Crystal & Symmetry & Case & Theory & Remark & Result & experiment \\
\hline
Hg2Zn2Se3S & C2 & - & r²SCAN+rVV10 & - & shear modulus 21 GPa; Young's modulus 56 GPa & - \\
Nb6Si2O11 & C2/m, monoclinic & - & hybrid DFT (HSE06) & - & theoretical band gap 0.08 eV & - \\
KBa3Hf3O8F3 & P4/nmm & (001) surface & r²SCAN+rVV10 & - & surface energy 0.29 J/m² & - \\
α-lead dioxide & Pbcn, orthorhombic & - & DFT (r2SCAN) & - & density 9.66 g/cm³; energy above competing phases -44 meV/atom; cohesive energy 3.80 eV/atom & density 9.8 g/cm³ (α (columbite), X-ray); PbO2 (P42/mnm): cohesive energy 970.7 kJ/mol, or 3.354 eV per atom (298.15 K, atomisation enthalpy at 298 K) \\
K8Tl3MgNbO3F12 & I4mm, tetragonal & - & DFT (r2SCAN) & - & net magnetic moment 0.00 μB per atom & - \\
Pd2Cu8AgAu13 & Cmmm, orthorhombic & (111) surface plane & DFT (r2SCAN) & - & surface energy 1.20 J/m² & - \\
Rb4Cd2WO2F10 & Pm, monoclinic & (011) surface plane & r²SCAN+rVV10 & - & surface energy 0.39 J/m² & - \\
ScRhO3 & Ibca, orthorhombic & Mg incorporated on the Sc sublattice & the study of a defect (r²SCAN, against HSE06's band edges, with one trapped carrier's self-interaction removed) & - & dopant's formation energy in mid-gap -0.08 eV & - \\
Lu17Ga18ZrO53N & P3m1, trigonal & - & hybrid DFT (HSE06) & - & theoretical band gap with spin-orbit coupling 3.44 eV & - \\
Y12ScMg45 & R3m, rhombohedral & - & DFT (r2SCAN) & - & formation energy -0.06 eV per atom & - \\
Ca3MgAl8 & P-4m2, tetragonal & - & DFT (r2SCAN) & - & formation energy -0.27 eV per atom & - \\
Mg2Cd5Be3S10 & I-4, tetragonal & (100) surface plane & DFT (r2SCAN) & - & surface energy 0.82 J/m² & - \\
LiCa2InAs2Te & C2/m, monoclinic & - & hybrid DFT (HSE06) & - & theoretical least direct gap 1.23 eV; theoretical band gap with spin-orbit coupling 1.07 eV & - \\
VCu5Sn2 & Pm, monoclinic & - & hybrid DFT (HSE06) & the magnetic order is undecided & net magnetic moment 0.00 μB per atom & - \\
LiCu3ZnSi2S7 & Cc & (010) surface, slab: large & the study of adsorption in HSE06 (starting from r²SCAN's structures) & at this coverage & adsorption energy of H by HSE06 -0.07 eV & - \\
VCo2B4 & Immm, orthorhombic & - & DFT (r2SCAN) & - & theoretical band gap 0.00 eV & - \\
CaBiReO6 & P21, monoclinic & - & DFT (r2SCAN) & - & density 6.44 g/cm³; cohesive energy 5.25 eV/atom & - \\
Cu2V4O11 & C2/m & - & hybrid DFT (HSE06) & - & volume 18.0 Å³ per atom & - \\
Ba2CaO2I2 & I4/mmm, tetragonal & - & HSEsol & - & theoretical band gap 4.39 eV & - \\
boron monoselenide & R3m, rhombohedral & - & r²SCAN+rVV10 & - & net magnetic moment 0.00 μB per atom & - \\
Mg2Zn & Ibam, orthorhombic & (121) surface plane & DFT (r2SCAN) & - & surface energy 0.80 J/m² & - \\
V5B12 & C2/m & - & DFT (r2SCAN) & - & bulk modulus 285 GPa & - \\
LiSbTe2 & P-3m1, trigonal & (10-10) surface plane & r²SCAN+rVV10 & - & surface energy 0.43 J/m² & - \\
ditungsten trinitride & Cm, monoclinic & - & DFT (r2SCAN) & - & net magnetic moment 0.00 μB per atom & - \\
HgAlSiO4(OH) & Pnma & (001) surface & DFT (r2SCAN) & - & surface energy 0.93 J/m² & - \\
cadmium silicon phosphide & Pna21, orthorhombic & - & hybrid DFT (HSE06) & - & theoretical least direct gap 2.44 eV; theoretical band gap with spin-orbit coupling 2.32 eV & CdSiP2 (I-42d): band gap 2.2 eV; CdSiP2 (chalcopyrite, I-42d): smallest direct gap 2.75 eV (300 K, electroreflectance) \\
Hf4Rh3Pt9 & Pm-3m, cubic & - & DFT (r2SCAN) & - & net magnetic moment 0.00 μB per atom & - \\
Lu16O23 & P1, triclinic & (3-11) surface plane & DFT (r2SCAN) & - & surface energy 1.14 J/m² & - \\
MoB2O6 & P2/m & - & DFT (r2SCAN) & - & density 2.75 g/cm³; cohesive energy 6.16 eV/atom & - \\
Si31P2Se31S32 & P1 & - & hybrid DFT (HSE06) & - & theoretical band gap 1.40 eV & - \\
Pd2AgHg & P4/mmm & - & DFT (r2SCAN) & - & formation energy -0.19 eV per atom & - \\
tricobalt boride & I-4, tetragonal & - & DFT (r2SCAN) & - & volume 9.2 Å³ per atom & Co3B (Pnma): volume 9.54 Å³/atom (diffraction) \\